Simulation summary

Compound; Symmetry; Case; Functional; Result; experiment
Ca2Al2Se3Te2; P-3m1; -; r²SCAN+D3(BJ); calculated direct gap E_g,dir 2.352 eV; -
TiSn3Se8; -; atomically thin sheet, uniaxial strain of -0.75% in the sheet plane, transverse to the shortest primitive vector; r2SCAN; electron affinity (EA) 5.9 eV; -
Ba3SiO; Pm-3m, no. 221; -; LC-ωPBE; calculated bandgap energy 3.6 eV; Ba3SiO (orthorhombic inverse perovskite, Pnma): band gap = 0.62 eV (ceramic, 300 K, diffuse reflectance)
IrSbTe; Pmn21, no. 31; with the lattice vectors of IrAsTe; HSE06; calculated bandgap energy 0.8 eV; -